According to DFT-HSE06, BaCeCuS3 (Cmcm, no. 63) has a calculated band gap of 2.23 eV. When BaCeCuS3 (orthorhombic Eu2CuS3 type, Pnma) is measured, the band gap is 1.8 eV (powder, 300 K, UV-vis absorption).